First-principles data

CdCsSb [P4/nmm, No. 129] / r2SCAN meta-GGA / average volume per atom: 37.1 Å³/atom
Pt10Zn7Ga3 [Pmm2] / r2SCAN meta-GGA / average volume per atom: 14.3 Å³/atom
FeYO3 [R3c, No. 161] / r²SCANh / average volume per atom: 11.6 Å³/atom [expt.: FeYO3 (Pnma): volume 11.19 Å³/atom (diffraction)]
Sn3MgSb3Te [Pm-3m, No. 221] / r²SCAN+rVV10 / average volume per atom: 28.5 Å³/atom
Si3B4O12 [P1, No. 1] / r²SCAN+rVV10 / average volume per atom: 12.2 Å³/atom
Ru2TiHf [Fm-3m, No. 225] / r2SCAN meta-GGA / average volume per atom: 15.7 Å³/atom
Cu2CaO2 [I41/amd, No. 141] / r²SCAN+U / average volume per atom: 13.0 Å³/atom
KSbS2 [Cc, No. 9] / r²SCAN+rVV10 / average volume per atom: 29.7 Å³/atom
Bi4MgO9 [P2/c] / HSE06 hybrid DFT / average volume per atom: 14.3 Å³/atom
TaLuRa2O6 [R-3m, No. 166] / PBE0 / average volume per atom: 15.3 Å³/atom
Li2GeSe3 [Cc, No. 9] / r²SCAN+rVV10 / average volume per atom: 23.2 Å³/atom
CrLiTe2 [P-6m2, No. 187] / r2SCAN meta-GGA / average volume per atom: 24.2 Å³/atom